Task: estimate the DFT-r2SCAN result for Ca2NbN3 in C2/c.
Answer: shear modulus 53.7 GPa, E 141 GPa, Poisson ratio (ν) 0.31, mass density 3.87 g cm⁻³, bulk modulus 124 GPa and universal anisotropic index 3.4

Task: estimate the DFT-r2SCAN result for CaCuGa in Imm2, #44.
Answer: shear modulus 32.8 GPa, E 83.7 GPa, Poisson ratio (ν) 0.27, mass density 4.93 g cm⁻³, bulk modulus 61.3 GPa and universal anisotropic index 0.36

Task: estimate the r²SCAN+rVV10 result for CsZnBr₃ in C2/m, #12.
Answer: shear modulus 6.5 GPa, E 16.9 GPa, Poisson ratio (ν) 0.29, mass density 4.24 g cm⁻³, bulk modulus 12.9 GPa and universal anisotropic index 0.57

Q: What does DFT-r2SCAN give for Fe4Co in I4/m?
A: The shear modulus is 85.7 GPa, the E is 223 GPa, the Poisson ratio (ν) is 0.30, the mass density is 8.12 g cm⁻³, the bulk modulus is 186 GPa and the universal anisotropic index is 0.66.

Task: estimate the DFT-r2SCAN result for Gd₂Re₃B₆ in C2/c, #15.
Answer: shear modulus 133 GPa, E 335 GPa, Poisson ratio (ν) 0.26, mass density 11.7 g cm⁻³, bulk modulus 230 GPa and universal anisotropic index 0.14

Q: What does DFT-r2SCAN give for LuPd₂Si₂ in I4/mmm, #139?
A: The shear modulus is 53.6 GPa, the E is 143 GPa, the Poisson ratio (ν) is 0.34, the mass density is 8.93 g cm⁻³, the bulk modulus is 143 GPa and the universal anisotropic index is 0.30.

Q: What does DFT-r2SCAN give for Mo2C in R-3m?
A: The shear modulus is 115 GPa, the E is 305 GPa, the Poisson ratio (ν) is 0.32, the mass density is 9.13 g cm⁻³, the bulk modulus is 287 GPa and the universal anisotropic index is 0.58.
Experiment gives Mo2C (Pbcn) a shear modulus of 139 GPa (ultrasonic pulse-echo) and a Poisson's ratio of 0.264 (ultrasonic pulse-echo). Experiment gives Mo2C (phase not stated) a density of 9.1 g/cm³ and a bulk modulus of 307 GPa. Experiment gives Mo2C (β, hcp, P63/mmc) a Young's modulus of 533 GPa.

Task: estimate the r²SCAN+rVV10 result for GaBr2 in Pnna.
Answer: shear modulus 7.0 GPa, E 18.0 GPa, Poisson ratio (ν) 0.28, mass density 4.15 g cm⁻³, bulk modulus 13.9 GPa and universal anisotropic index 0.36
Experimentally, GaBr2 (phase not stated) has a density of 3.471 g/cm³.

Task: estimate the r²SCAN+U result for Ba₃CoSn₂O₉ in P3̄m1, #164.
Answer: shear modulus 87.0 GPa, E 220 GPa, Poisson ratio (ν) 0.26, mass density 6.95 g cm⁻³, bulk modulus 154 GPa and universal anisotropic index 0.22

Task: estimate the DFT-r2SCAN result for CuAg₄Zn₅ in P4/mmm, #123.
Answer: shear modulus 27.2 GPa, E 75.4 GPa, Poisson ratio (ν) 0.39, mass density 9.17 g cm⁻³, bulk modulus 111 GPa and universal anisotropic index 14

Q: What does DFT-r2SCAN give for SrBiO(BO₃) in P2₁/c, #14?
A: The shear modulus is 35.4 GPa, the E is 93.3 GPa, the Poisson ratio (ν) is 0.32, the mass density is 6.12 g cm⁻³, the bulk modulus is 84.4 GPa and the universal anisotropic index is 0.13.

Task: estimate the DFT-r2SCAN result for YMgPt in P6̄2m, #189.
Answer: shear modulus 26.3 GPa, E 71.9 GPa, Poisson ratio (ν) 0.37, mass density 8.04 g cm⁻³, bulk modulus 91.2 GPa and universal anisotropic index 0.08